* orthorhombic CuFe2S3: PBE+D3 (remark: D3 may have made this false) polycrystalline shear modulus G 20.0 GPa, isotropic Young's modulus 54.6 GPa, polycrystalline Poisson's ratio ν 0.368, elastic constant C11 117 GPa, elastic constant C12 58.9 GPa, elastic constant C13 50.6 GPa
* barite-type BaCrO4: r2SCANh polycrystalline shear modulus G 14.0 GPa, isotropic Young's modulus 38.9 GPa, polycrystalline Poisson's ratio ν 0.383, elastic constant C11 93.3 GPa, elastic constant C12 48.5 GPa, elastic constant C13 39.7 GPa
* α-NiS in P63/mmc: vdW-DF-cx polycrystalline shear modulus G 22.2 GPa, isotropic Young's modulus 63.6 GPa, polycrystalline Poisson's ratio ν 0.430, elastic constant C11 195 GPa, elastic constant C12 151 GPa, elastic constant C13 112 GPa
* hawleyite (CdS): DFT-HSE06 polycrystalline shear modulus G 18.7 GPa, isotropic Young's modulus 50.7 GPa, polycrystalline Poisson's ratio ν 0.357, elastic constant C11 73.3 GPa, elastic constant C12 52.2 GPa, elastic constant C13 52.2 GPa [lab value: CdS (P63mc): Young's modulus = 45 GPa, Poisson's ratio = 0.364 (isotropic average of measured elastic constants); CdS (hexagonal, P63mc): shear modulus = 15 GPa (polycrystal, 293 K)]
* α-WB in I41/amd: DFT-PBEsol polycrystalline shear modulus G 217 GPa, isotropic Young's modulus 542 GPa, polycrystalline Poisson's ratio ν 0.251, elastic constant C11 589 GPa, elastic constant C12 249 GPa, elastic constant C13 243 GPa [lab value: WB (β, orthorhombic Bf CrB-type, Cmcm): Young's modulus = 608 GPa]
* delafossite CoPdO2 in R-3m: PBE0 polycrystalline shear modulus G 103 GPa, isotropic Young's modulus 270 GPa, polycrystalline Poisson's ratio ν 0.308, elastic constant C11 355 GPa, elastic constant C12 139 GPa, elastic constant C13 133 GPa
* L12 AuCu3: vdW-DF-cx polycrystalline shear modulus G 53.5 GPa, isotropic Young's modulus 145 GPa, polycrystalline Poisson's ratio ν 0.352, elastic constant C11 204 GPa, elastic constant C12 142 GPa, elastic constant C13 142 GPa [lab value: C11 = 190.7 GPa (fcc, single crystal, ordered), C12 = 135 GPa (L1_2, single crystal, 298 K); AuCu3 (fcc, Fm-3m): Young's modulus = 114.74 GPa (polycrystal)]
* hcp Tl: DFT (LDA) polycrystalline shear modulus G 6.85 GPa, isotropic Young's modulus 19.5 GPa, polycrystalline Poisson's ratio ν 0.425, elastic constant C11 49.1 GPa, elastic constant C12 42.0 GPa, elastic constant C13 36.3 GPa [lab value: shear modulus = 2.71 GPa, Young's modulus = 8.2 GPa, Poisson's ratio = 0.454 (hcp), C11 = 40.83 GPa (alpha, hcp, single crystal, 295 K, adiabatic), C12 = 35.4 GPa (hexagonal, single crystal, 298 K, adiabatic), C13 = 29.9 GPa (hexagonal, single crystal, 298 K)]
* huntite-type B4Fe3GdO12: AM05 polycrystalline shear modulus G 47.3 GPa, isotropic Young's modulus 129 GPa, polycrystalline Poisson's ratio ν 0.368, elastic constant C11 297 GPa, elastic constant C12 179 GPa, elastic constant C13 100 GPa
* cubic O3SrTi in #221: vdW-DF3-opt2 polycrystalline shear modulus G 117 GPa, isotropic Young's modulus 290 GPa, polycrystalline Poisson's ratio ν 0.235, elastic constant C11 342 GPa, elastic constant C12 102 GPa, elastic constant C13 102 GPa [lab value: shear modulus = 117 GPa (cubic perovskite), Young's modulus = 267 GPa, Poisson's ratio = 0.23, C11 = 315.6 GPa (single crystal, 300 K), C12 = 102.5 GPa (cubic, single crystal)]
* Ca3Ga3TaSi2O14 in P321: r2SCAN+D4 polycrystalline shear modulus G 42.3 GPa, isotropic Young's modulus 113 GPa, polycrystalline Poisson's ratio ν 0.337, elastic constant C11 164 GPa, elastic constant C12 80.2 GPa, elastic constant C13 82.6 GPa [lab value: C11 = 152 GPa (langasite type, single crystal, 298 K, resonance-antiresonance), C12 = 74.6 GPa (296 K, at constant electric field), C13 = 70.6 GPa (4.2 K, ultrasonic pulse-echo)]
* orthorhombic Si2Zr in #63: BLYP polycrystalline shear modulus G 78.1 GPa, isotropic Young's modulus 189 GPa, polycrystalline Poisson's ratio ν 0.208, elastic constant C11 202 GPa, elastic constant C12 62.4 GPa, elastic constant C13 65.2 GPa [lab value: Young's modulus = 263 GPa (293 K), Poisson's ratio = 0.22]
* orthorhombic Ni3O8V2 in #64: revPBE polycrystalline shear modulus G 59.3 GPa, isotropic Young's modulus 153 GPa, polycrystalline Poisson's ratio ν 0.287, elastic constant C11 186 GPa, elastic constant C12 75.1 GPa, elastic constant C13 81.1 GPa
* corundum-type O3Ti2: rev-vdW-DF2 polycrystalline shear modulus G 88.7 GPa, isotropic Young's modulus 235 GPa, polycrystalline Poisson's ratio ν 0.325, elastic constant C11 344 GPa, elastic constant C12 168 GPa, elastic constant C13 169 GPa [lab value: shear modulus = 94.5 GPa, Poisson's ratio = 0.303 (α-Al2O3 type, 300 K, Hill average of single-crystal constants, ultrasonic pulse)]
* GdAlO3 perovskite in Pnma: PBE0 polycrystalline shear modulus G 123 GPa, isotropic Young's modulus 306 GPa, polycrystalline Poisson's ratio ν 0.248, elastic constant C11 301 GPa, elastic constant C12 127 GPa, elastic constant C13 122 GPa [lab value: shear modulus = 120 GPa (perovskite, isotropic aggregate)]
* chalcopyrite-type GeP2Zn: r2SCAN0 polycrystalline shear modulus G 57.7 GPa, isotropic Young's modulus 142 GPa, polycrystalline Poisson's ratio ν 0.235, elastic constant C11 143 GPa, elastic constant C12 60.4 GPa, elastic constant C13 64.0 GPa
* rhombohedral BiFeO3 in R3c: vdW-DF2 polycrystalline shear modulus G 22.2 GPa, isotropic Young's modulus 61.0 GPa, polycrystalline Poisson's ratio ν 0.376, elastic constant C11 175 GPa, elastic constant C12 94.6 GPa, elastic constant C13 33.2 GPa [lab value: C11 = 215 GPa (by acoustic pump-probe spectroscopy, on a single crystal)]
* Er in P63/mmc: DFT-r2SCAN polycrystalline shear modulus G 32.0 GPa, isotropic Young's modulus 77.5 GPa, polycrystalline Poisson's ratio ν 0.212, elastic constant C11 90.9 GPa, elastic constant C12 31.2 GPa, elastic constant C13 17.9 GPa [lab value: shear modulus = 29.8 GPa (hcp), Young's modulus = 73.1 GPa (polycrystal, 298 K), Poisson's ratio = 0.24 (hcp), C11 = 84.1 GPa (single crystal), C12 = 30.5 GPa (hcp, single crystal, 298 K, adiabatic), C13 = 22.7 GPa (hcp, single crystal, 298 K)]
* uvarovite (Ca3Cr2O12Si3): HSE06+D3 polycrystalline shear modulus G 99.8 GPa, isotropic Young's modulus 250 GPa, polycrystalline Poisson's ratio ν 0.253, elastic constant C11 325 GPa, elastic constant C12 90.1 GPa, elastic constant C13 90.1 GPa [lab value: shear modulus = 92 GPa (uvarovite garnet), C11 = 304 GPa (uvarovite, garnet, single crystal, 298 K), C12 = 91 GPa (uvarovite, garnet, single crystal, 298 K)]
* EuB6 in Pm-3m: optB88-vdW polycrystalline shear modulus G 108 GPa, isotropic Young's modulus 262 GPa, polycrystalline Poisson's ratio ν 0.219, elastic constant C11 437 GPa, elastic constant C12 14.3 GPa, elastic constant C13 14.3 GPa [lab value: C11 = 415 GPa (single crystal, 200 K, ultrasonic), C12 = 42 GPa (single crystal, 200 K, ultrasonic)]
* diaspore (AlO(OH)) in Pnma: vdW-DF2 polycrystalline shear modulus G 99.3 GPa, isotropic Young's modulus 237 GPa, polycrystalline Poisson's ratio ν 0.196, elastic constant C11 269 GPa, elastic constant C12 89.8 GPa, elastic constant C13 57.0 GPa [lab value: shear modulus = 117.2 GPa (by Brillouin spectroscopy, on a single crystal)]
* CsCl-type CdTm in #221: optB88-vdW polycrystalline shear modulus G 27.8 GPa, isotropic Young's modulus 73.0 GPa, polycrystalline Poisson's ratio ν 0.313, elastic constant C11 83.0 GPa, elastic constant C12 56.1 GPa, elastic constant C13 56.1 GPa
* zircon-type CeO4V: B3LYP polycrystalline shear modulus G 39.8 GPa, isotropic Young's modulus 107 GPa, polycrystalline Poisson's ratio ν 0.340, elastic constant C11 191 GPa, elastic constant C12 34.1 GPa, elastic constant C13 74.7 GPa
* Pb in Fm-3m: vdW-DF2 polycrystalline shear modulus G 8.37 GPa, isotropic Young's modulus 23.1 GPa, polycrystalline Poisson's ratio ν 0.378, elastic constant C11 37.9 GPa, elastic constant C12 28.4 GPa, elastic constant C13 28.4 GPa [lab value: shear modulus = 5.4 GPa, Young's modulus = 16 GPa (thin rod), Poisson's ratio = 0.44 (fcc, 298 K), C11 = 46.6 GPa (fcc), C12 = 39 GPa (fcc)]